HgZnTe2 in P3m1, +1.5% strain applied along the [0001] axis | PBE | volume: 34 A^3/atom
SnS in Pnma, (100)-plane biaxial strain: -1.5% | PET-MAD-S 1.6 (machine-learned potential) | volume: 25 A^3/atom; vs measured: unstrained SnS (Pnma): volume 24.31 Å³/atom (diffraction)
MnSn2 in I4/mcm | PET-OMat-S (machine-learned potential) | volume: 19 A^3/atom; vs measured: volume 19.94 Å³/atom (157 K, diffraction)
PbGeSe3 in Cm | LDA | volume: 26 A^3/atom